| Crystal | Symmetry | System | Method | Remark | Result | experimental value |
|---|---|---|---|---|---|---|
| ScAuS2 | R-3m | - | r2SCAN+SOC | - | calculated minimum direct energy gap 1.337 eV | - |
| Cu4IrNiAl6 | P4mm, tetragonal | - | SevenNet-l3i5 (machine-learned potential) | without LO-TO splitting | highest-frequency Γ mode without LO–TO splitting 395 cm⁻¹ | - |
| ordered Mg0.25Zn0.75O | Cm, monoclinic | - | PBEsol | without LO-TO splitting | highest-frequency Γ mode without LO–TO splitting 547 cm⁻¹ | - |
| iron(II) sulfide | P6_3/mmc, hexagonal | - | PBEsol | - | K0 204 GPa | FeS (troilite): bulk modulus = 82 GPa (single crystal, isothermal, diamond-anvil XRD) |
| TaFeNi2 | P4/mmm, tetragonal | - | r²SCAN | - | mean density of states in a window of roughly ±0.2 eV centred on EF 0.465 states/eV per atom; mean magnitude of the group velocity on the Fermi surface 2.513 10⁵ m/s; spin polarization around the Fermi energy -89.92 %; largest atomic spin magnetic moment 1.513 μ_B | - |
| Ca6STeSe4 | C2/m, monoclinic | - | optPBE-vdW | doubtful | CBM effective mass 0.41 m₀ | - |
| Ti4PdPtNi2Si4 | Pm, monoclinic | - | TPSS | - | CBM effective mass 1.22 m₀ | - |
| Ag2SbGaTe4 | C2, monoclinic | - | PET-MAD-S 1.6 (machine-learned potential) | - | relative energy E_rel (reference: Fmm2 ordering) 21.01 meV atom⁻¹ | - |
| rhombohedral sulfur | R-3, rhombohedral | under an applied pressure of 2 GPa | LDA | - | calculated bandgap energy 1.8 eV | S (Fddd) at ambient pressure: band gap = 2.5 eV |
| Mg2InSbN4 | Pmn2_1, orthorhombic | - | vdW-DF-cx | doubtful: it includes the strain energy of another functional's geometry | E_form -0.5 eV atom⁻¹ | - |
| AgPbBi2Te4 | P2/m, monoclinic | under an applied pressure of 2 GPa | PBEsol | - | unit-cell parameter a 7.410 angstrom; unit-cell edge length b 4.579 angstrom; lattice constant c 7.446 angstrom; ρ 8.799 g cm⁻³; average nearest-neighbour interatomic distance 3.032 angstrom | - |
| Ni2Te3 | R-3, rhombohedral | - | PBEsol | - | lowest optical phonon frequency at Γ (imaginary shown as negative) 84.99 cm⁻¹ | - |
| MgCdZn2Te4 | Amm2 | - | PBEsol | - | E_form -0.5 eV atom⁻¹ | - |
| MoRu5Si4 | P4/mmm, tetragonal | - | HSE06 | - | V/N 13 Å^3/atom | - |
| PdIn | Pm-3m, cubic | ε_biax = +3% in the (111) plane, all other strains zero | PET-OMAD-S (machine-learned potential) | - | total energy per atom referenced to zero strain 25.01 meV atom⁻¹; average in-plane stress (σxx + σyy)/2 (tensile > 0) 7.182 GPa | - |
| HgBe3S3Te | P3m1 | - | PET-MAD-S 1.6+D3(BJ) (machine-learned potential) | - | E_form -0.7 eV atom⁻¹ | - |
| InSbSeTe2 | R3m | - | HSE06+D3(BJ) | - | calculated bandgap energy 0.6 eV | - |
| LiBiO3 | R3c | - | MACE-MPA-0 (machine-learned potential) | - | V/N 12 Å^3/atom | - |
| WRu6Al5 | Cmmm, orthorhombic | - | PET-OMat-S (machine-learned potential) | without LO-TO splitting | highest-frequency Γ mode without LO–TO splitting 346 cm⁻¹ | - |
| SbNi7O12 | Cm, monoclinic | - | PBE+U | - | unit-cell parameter a 10.32 angstrom; unit-cell edge length b 7.287 angstrom; lattice constant c 7.363 angstrom; lattice angle β of the conventional cell 134.0 degrees | - |
| ScAgCu2F8 | I-4, tetragonal | +2.4% (001) biaxial strain | SCAN+rVV10 | - | largest atomic spin magnetic moment 0.799 μ_B | - |
| wolframite-type scandium tantalate | - | +2.4% [010] uniaxial strain, lateral dimensions fixed | TM | doubtful | harmonic mean of the directional hole effective masses 3.313 m₀ | - |
| wurtzite gallium arsenide | - | - | PBEsol+D3(BJ) | - | harmonic mean of the directional hole effective masses 0.106 m₀ | GaAs (F-43m): hole mass = 0.5 m_e (averaged) |
| Cs4TlBi3 | Pmm2, orthorhombic | - | SG4 | doubtful: it includes the strain energy of another functional's geometry | E_form -0.3 eV atom⁻¹ | - |
| manganese(II) oxide | Cm, monoclinic | under an applied pressure of 2 GPa | BLYP | - | largest atomic spin magnetic moment 4.122 μ_B | MnO (Fm-3m) at ambient pressure: ordered moment = 4.58 μB (for Mn) |
| B2 calcium telluride | - | under an applied pressure of 1.5 GPa | r²SCAN | - | calculated bandgap energy 0.2 eV | CaTe (Fm-3m) at ambient pressure: optical gap = 4.1 eV |
| niobium tetrafluoride | I4/mmm, tetragonal | +2% (001) biaxial strain | vdW-DF3-opt1 | - | V/N 13 Å^3/atom | - |
| ordered FrNa0.5Li0.5S | P-4m2, tetragonal | - | MVS | - | harmonic mean of the directional hole effective masses 1.410 m₀ | - |
| AuHg2GaS4 | I-42m, tetragonal | - | HSE06 | - | calculated bandgap energy 0.6 eV | - |
| magnesium oxide | - | - | G0W0+BSE | - | refractive index n at 589 nm with electron-hole interaction 1.749 | refractive index = 1.715 (at 1529.52 nm, 296.45 K) |
| Ba2CuAg3O4 | C2/m, monoclinic | -1.2% (001) biaxial strain | r²SCAN | - | V/N 18 Å^3/atom | - |
| Ni5GaP | P4/mmm, tetragonal | -1.6% (100) biaxial strain | PBEsol | - | mean density of states in a window of roughly ±0.2 eV centred on EF 0.180 states/eV per atom; total energy per atom referenced to zero strain 6.077 meV atom⁻¹; average in-plane stress (σxx + σyy)/2 (tensile > 0) -5.627 GPa | - |